Calculated properties

CuPt-ordered InSb₀.₅As₀.₅ by optB88-vdW -> calculated energy band gap 0.0 eV [expt.: InSb0.5As0.5 (alloy, zinc blende, F-43m): band gap 0.11 eV (film, 5 K, magneto-infrared transmission)]